r²SCAN gives AlBNAs (space group R3m) (+0.8% equibiaxial strain in (10-10)) a mean atomic volume of 12.6 Å³ per atom. PET-OMAD-S (machine-learned potential) predicts that LaSc<sub>3</sub>As<sub>4</sub> (space group Pm-3m) has a formation energy from the elements of -1.28 eV atom⁻¹. r²SCAN gives VZrCSi (space group P4/mmm) a computed bandgap energy of 0.00 eV. PBE predicts that Mg<sub>2</sub>ZnO<sub>3</sub> (space group I4/mmm) (+2.25% biaxial strain in (001), no Poisson relaxation) has an electron effective mass m* of 0.28 m₀. r²SCAN gives W<sub>7</sub>Ta (space group Pm-3) (remark: doubtful) a density of electronic states g(E) within roughly 0.2 eV on either side of the Fermi level of 0.475 states/eV per atom. PBEsol predicts that marcasite-type FeSe2 (space group Pnnm) (at 6 GPa) has a longest Fe–X distance (X = first-shell neighbor) of 2.316 Å and a ΔV/V of -3.854 %. GW (G₀W₀@PBE) predicts that zincblende BeTe (-1% [111] uniaxial strain) has a computed lowest direct band-gap energy E<sub>dir</sub> of 4.512 eV. As measured, unstrained BeTe (F-43m) has a smallest direct gap of 4.1 eV (298 K). PBEsol predicts that CuZn (space group Fd-3m) has a mean atomic volume of 12.4 Å³ per atom. When CuZn (Pm-3m) is measured, the volume is 12.77 Å³/atom (diffraction). PBEsol predicts that VGeSi (space group I4mm) (on the lattice of WGeSi) has an e-ph resistivity at 300 K (I ∥ ab) of 13.25 uOhm cm, a ρ<sub>ph</sub>(300 K) along c of 16.96 uOhm cm, an electron-phonon coupling constant λ of 0.255 and an electron mean free path at 300 K of 9.060 nm. PBEsol predicts that Y2ScGaN4 (space group R-3m) has a static k value of 56.5. Stillinger-Weber (force field) predicts that CdZn<sub>2</sub>Se<sub>2</sub>Te (space group P3m1) has a mean atomic volume of 26.2 Å³ per atom. WC gives TaWMoIr (space group F-43m) (remark: doubtful: it includes the strain energy of another functional's geometry) a formation energy from the elements of -0.08 eV atom⁻¹. HSE06@PBE predicts that alpha-cristobalite SiO<sub>2</sub> (space group P4<sub>1</sub>2<sub>1</sub>2) has a computed bandgap energy of 7.41 eV. Measurements on SiO2 (phase not stated) find a band gap of 9.0 eV (indirect). LDA gives ordered CdTe<sub>0.5</sub>S<sub>0.5</sub> (space group P-4m2) a ΔE<sub>mix</sub> vs. F-43m CdTe and F-43m CdS of 37.99 meV atom⁻¹. WC gives NbC (space group P6<sub>3</sub>/mmc) a density of electronic states g(E) within roughly 0.2 eV on either side of the Fermi level of 0.479 states/eV per atom. PBEsol gives Sc2AlN3 (space group I4/mmm) (+4.5% uniaxial strain along [001]) a unit cell dimension a of 3.064 Å, a c-axis length of 13.54 Å, a calculated density of 4.151 g/cm3, a mean NN distance of 2.165 Å, a smallest first-neighbour distance of scandium of 2.167 Å and a longest Sc–X distance (X = first-shell neighbor) of 2.421 Å. PBEsol predicts that Mg3ZnF8 (space group Immm) has an electron effective mass m* of 0.52 m₀. PET-OMAD-S (machine-learned potential) gives TlGaSe<sub>2</sub> (space group I4/mcm) a formation energy from the elements of -0.53 eV atom⁻¹. PET-MAD-S 1.6 (machine-learned potential) predicts that YScAl2N4 (space group R-3m) has a formation energy from the elements of -1.63 eV atom⁻¹. PBE gives carobbiite (KF) a formation energy from the elements of -2.72 eV atom⁻¹. In experiments on it, the formation enthalpy is -567.3 kJ/mol (298 K). PBEsol predicts that NaYS<sub>2</sub> (space group R-3m) has a mean atomic volume of 22.1 Å³ per atom. Experiment gives NaYS2 (R-3m) a volume of 22.49 Å³/atom (302 K, diffraction). PBE0@PBE predicts that Zn<sub>3</sub>S<sub>2</sub>Se (space group I-4m2) has a computed bandgap energy of 3.66 eV. r²SCAN gives AlB2-type TaB2 (space group P6/mmm) (-3% biaxial strain in the (11-20) plane) a min. optical phonon freq. at Γ (imag. as negative) of 390.1 cm-1, an electron-phonon coupling constant λ of 1.002 and an electron mean free path at 300 K of 6.990 nm. PET-OMat-S (machine-learned potential) predicts that perovskite Ti<sub>3</sub>AlC has a formation energy from the elements of -0.62 eV atom⁻¹.